| formula | space group | case | method | remark | result | measured |
|---|---|---|---|---|---|---|
| CuSi$_{2}$P$_{3}$ | Imm2, orthorhombic | - | SCAN | - | computed E$_{gap}$ 0.00 eV | - |
| blue gold (AuIn$_{2}$) | - | (110)-plane biaxial strain: +1% | PBEsol+D3 | - | cell volume per atom 22.7 Å³/atom | unstrained AuIn2 (Fm-3m): volume 22.91 Å³/atom (diffraction) |
| NbCu$_{2}$Al$_{3}$ | P4/mmm, tetragonal | - | LDA | - | computed E$_{gap}$ 0.00 eV | - |
| ordered Sn$_{0.875}$Ge$_{0.125}$ | Cm, monoclinic | P = 4 GPa | PBEsol | - | wavenumber of the lowest-lying optical phonon at the Brillouin zone centre (negative if imaginary) 13.67 cm-1 | - |
| NaAg$_{3}$ZrSe$_{4}$ | P$\bar{4}$3m, cubic | - | MACE-MPA-0+D3(BJ) (machine-learned potential) | - | wavenumber of the lowest-lying optical phonon at the Brillouin zone centre (negative if imaginary) 17.68 cm-1 | - |
| Hf3N2 | R3m | - | PBEsol | - | electron-phonon resistivity at 300 K 89.3 μΩ cm | - |
| HfTi$_{2}$Pt$_{4}$Sb$_{4}$ | I$\bar{4}$2m, tetragonal | - | PBEsol | doubtful | one-third of the trace of the high-frequency dielectric tensor 18.82; lattice thermal conductivity at 300 K, averaged over x, y and z 9.974 W/mK; 300 K lattice thermal conductivity (LTC) transverse to the c axis 9.931 W/mK; c-axis phonon thermal conductivity κ$_{ph}$ at T = 300 K 10.06 W/mK; orientation-averaged phonon thermal conductivity at 300 K for isotopically pure material 10.05 W/mK; isotropically averaged refractive index n(λ → ∞) 4.339 | - |
| ZrVBr6 | P-31m | at 4.5 GPa | vdW-DF2 | - | magnetic moment 0.00 μB per atom | - |
| CuAl3P2Se2 | P-4m2 | - | r2SCAN+rVV10 | - | E$_{form}$ -0.73 eV per atom | - |
| BaZnSn | C2/m, monoclinic | - | PBEsol | doubtful | λ$_{ep}$ 0.147; mean free path of electrons at 300 K 20.88 nm | - |
| GaSb | P4$_{2}$/mnm, tetragonal | - | MS2 | doubtful: it includes the strain energy of another functional's geometry | relative energy vs. the sphalerite-type polymorph 81.65 meV per atom | - |
| TaAg$_{2}$ | Cmcm, orthorhombic | - | EAM (force field) | - | cell volume per atom 17.7 Å³/atom | - |
| La$_{2}$IrPd | Amm2, orthorhombic | - | PET-OMat-S (machine-learned potential) | - | wavenumber of the lowest-lying optical phonon at the Brillouin zone centre (negative if imaginary) 59.39 cm-1 | - |
| Cu$_{2}$TeBr$_{6}$ | R$\bar{3}$, rhombohedral | uniaxial strain ∥ [1$\bar{1}$00]: +2.4% | rev-vdW-DF2 | - | cell volume per atom 28.8 Å³/atom | - |
| NaAgBr$_{6}$ | R$\bar{3}$, rhombohedral | - | r²SCAN | - | cell volume per atom 29.5 Å³/atom | - |
| Nb2VAu9 | P-3m1 | - | r²SCAN | - | bulk elastic modulus 151 GPa | - |